Within r2SCAN, Bi₃MgZn₂O₈ (P-1) is found to have a volume per atom of 14.6 Å³ per atom.
TaNb4Sn (C2/m) was studied in r2SCAN, where its volume per atom equals 18.6 Å³ per atom.
Within r2SCAN, TiVAl₂ (P4/mmm) is found to have a volume per atom of 15.4 Å³ per atom.
AgCuZnSnTe4 (I-4) was studied in r²SCAN+rVV10, where its volume per atom equals 29.8 Å³ per atom.
CmNi2Pt3 (P6/mmm) was studied in r2SCAN, where its volume per atom equals 16.4 Å³ per atom.
Within r2SCAN, NbCo₄Ga₃ (R-3m) is found to have a volume per atom of 12.4 Å³ per atom.
Sc2NiPtC (P4/mmm) was studied in r2SCAN, where its volume per atom equals 14.9 Å³ per atom.
Within r²SCAN+rVV10, Cs3GaTe3 (C2/m) is found to have a volume per atom of 46.0 Å³ per atom.
Within r2SCAN, YAg2Al2 (I4/mmm) is found to have a volume per atom of 20.0 Å³ per atom.
Within r²SCAN+U, NaSr₃UO₆ (R-3c) is found to have a volume per atom of 16.0 Å³ per atom.
Na2CuCl4 (C2/m) was studied in r²SCAN+U, where its volume per atom equals 23.8 Å³ per atom.
Sr₅Cr₃O₁₂F (P6₃) was studied in r²SCAN+U, where its volume per atom equals 15.2 Å³ per atom.
Within r2SCAN, Y2Cu2Sn (Immm) is found to have a volume per atom of 21.1 Å³ per atom.
Experimentally, LaPO4 (P21/c) has a volume of 12.66 Å³/atom (diffraction). rhabdophane-type LaPO₄ was studied in r2SCAN, where its volume per atom equals 16.3 Å³ per atom.
Within r2SCAN, Nb6RuAu (Pm-3) is found to have a volume per atom of 17.4 Å³ per atom.
In the lab, KBF4 (Pnma) shows a volume of 13.90 Å³/atom (diffraction). Within r2SCAN, avogadrite (KBF4) (Pnma) is found to have a volume per atom of 13.4 Å³ per atom.
Measurements on LiCaPb (P-6m2) find a volume of 25.73 Å³/atom (293 K, diffraction). Within r2SCAN, LiCaPb (P-6m2) is found to have a volume per atom of 25.8 Å³ per atom.
Within r2SCAN, SrCoPdAl₅ (Imm2) is found to have a volume per atom of 18.2 Å³ per atom.
Within r2SCAN, SrCdGe (Pnma) is found to have a volume per atom of 25.6 Å³ per atom.
Within r2SCAN, FePt2Cu (R-3m) is found to have a volume per atom of 13.8 Å³ per atom.
SrAgSn (P-6m2) was studied in r2SCAN, where its volume per atom equals 27.7 Å³ per atom.
CaRu₄P₁₂ skutterudite was studied in r2SCAN, where its volume per atom equals 15.4 Å³ per atom.
Rb₃ErAc₂Se₆ (C2/m) was studied in r²SCAN+rVV10, where its volume per atom equals 33.8 Å³ per atom.
Within r2SCAN, Sc₂Zn₃Ga₄ (Cmce) is found to have a volume per atom of 16.7 Å³ per atom.
LaYAc₂O₆ (P2₁/c) was studied in r2SCAN, where its volume per atom equals 17.1 Å³ per atom.
C₁₈H₁₅ClN₂ (P-1) was studied in r²SCAN+rVV10, where its volume per atom equals 9.9 Å³ per atom.
Within r2SCAN, CsRb₂HgH₅ (I4/mcm) is found to have a volume per atom of 22.4 Å³ per atom.
Within r²SCAN+U+rVV10, KIn₂TiCl₆ (P-1) is found to have a volume per atom of 28.4 Å³ per atom.
NaTl2InBr4 (P2/m) was studied in r²SCAN+rVV10, where its volume per atom equals 33.3 Å³ per atom.
Within r²SCAN+U+rVV10, Cu3(TeO3)2F2 (C2/m) is found to have a volume per atom of 14.3 Å³ per atom.
Within r2SCAN, Na₂NpMoO₆ (P2₁/c) is found to have a volume per atom of 12.7 Å³ per atom.
RbTlCl2F2 (Cmcm) was studied in r²SCAN+rVV10, where its volume per atom equals 25.2 Å³ per atom.